Simulation summary

Na3CuVO4 (Cmcm, no. 63); PBE+U; largest spin moment on one atom 0.480 μB
CoAl2O4 (Fd-3m, no. 227), (001)-plane biaxial strain: +1.2%; DFT (PBEsol) (remark: without LO-TO splitting); top optical phonon 741 cm-1; vs observed: unstrained CoAl2O4 (Fd-3m): highest zone-centre phonon = 751 cm⁻¹ (powder, Raman)
ordered Sn0.25Si0.75C (P-43m, no. 215), +1.6% [111] uniaxial strain, lateral dimensions fixed; HSE06@PBE; calculated band gap 2.41 eV
ordered GaTe0.25Se0.25S0.5 (P3m1, no. 156); PET-MAD-S 1.6+D3(BJ) (machine-learned potential); lowest optical phonon at the zone centre (negative if imaginary) 21.06 cm⁻¹
Hg3Bi2 (P-3m1, no. 164); DFT (PBE); density 11.12 g/cm³; mean distance to the nearest neighbour 3.127 Å; lattice constant a 4.659 Å; lattice constant c 8.101 Å; mean distance from the Hg site to its first shell of neighbours 3.138 Å
Ga4AlBP6 (Cm, no. 8); MACE-MPA-0 (machine-learned potential); shear modulus (Hill average) 40.95 GPa; Young's modulus (Hill average) 105.3 GPa
Cs6OCl4 (R-3c), +1% biaxial strain in the (0001) plane; HSE06 hybrid DFT; calculated band gap 3.04 eV
Al2SeS, sheet, +0.75% biaxial strain in its plane; r2SCAN meta-GGA; calculated smallest direct gap 3.059 eV